With DFT-PBEsol, we obtain for orthorhombic platinum silicide (Pnma) a density of states within about 0.4 eV of the Fermi level of 0.236 states/eV per atom. Calculations on a sheet of Mg2CaCl6 (C2/m) (1 layer) with DFT-HSE06 yield a computed smallest direct gap of 7.100 eV. With vdW-DF-cx, we obtain for Al4C2Si (R-3m) a density of states within about 0.2 eV of the Fermi level of 0.237 states/eV per atom. Measurements on bulk CuPd (Pm-3m) find a band gap of 0 eV (metallic, no gap). Calculations on the (1 1 0) facet of CsCl-type CuPd (8.5 Å slab) with DFT-PBE yield a computed band gap of 0.0 eV. Calculations on Va_Al[0] (5-fold site) in alpha-aluminum sulfide (P61) (supercell size: 30 atoms, chemical potential limit: Al-rich) with DFT-PBE yield a formation energy of 5.3 eV. With DFT-PBEsol, we obtain for ZrTi3O8 (C222) a lattice constant a of 5.408 Å, a lattice constant b of 9.877 Å and a lattice constant c of 5.416 Å. With DFT-PBE, we obtain for Al_Sn in cobalt distannide (I4/mcm) (1 of 16 replaced) a density of states within about 0.4 eV of the Fermi level of 0.541 states/eV per atom. With DFT-PBEsol, we obtain for the (11-20) facet of BaO6SbTa (P312) (5.4 Å slab) an ionization energy of 6.4 eV. Calculations on the (1 0 0) facet of Al2Ba3Si2 (Immm) (4.3 Å slab) with DFT-PBEsol yield a work function of 2.5 eV. With DFT-PBEsol, we obtain for Zr2GeSi3N8 (R-3m) an energy of mixing from Ge3Si3N8 and Zr3Si3N8 in the R-3m structure of 45.01 meV/atom. Calculations on a neutral S vacancy (next to 2 Sn) in SnSiS4 (P-4m2) (24-atom cell, from the pure elements) with PBE+D3(BJ) yield a formation energy of 0.9 eV. Calculations on a (010) surface slab of GeSiSn2 (approximately 8 Å thick, indexed in the unit cell of the ordered structure) with WC (remark: doubtful) yield a density of states within about 0.2 eV of the Fermi level of 0.499 states/eV per atom. Calculations on the (0 0 1) facet of B20 manganese monosilicide (8.9 Å slab) with DFT-PBEsol yield a magnetic moment of 0.8 μB per atom. With DFT (LDA), we obtain for Al4As2NSb (Pmm2) a density of states within about 0.4 eV of the Fermi level of 0.094 states/eV per atom. With BLYP, we obtain for Zn_Mg in Br6Mg2V (P-31m) (1 of 6 replaced) (remark: doubtful: it includes the strain energy of another functional's geometry) a substitution energy of 2.3 eV. Calculations on a sheet of 1T-CrTe2 (P-3m1) (1 layer) with DFT-PBEsol yield a work function of 5.2 eV.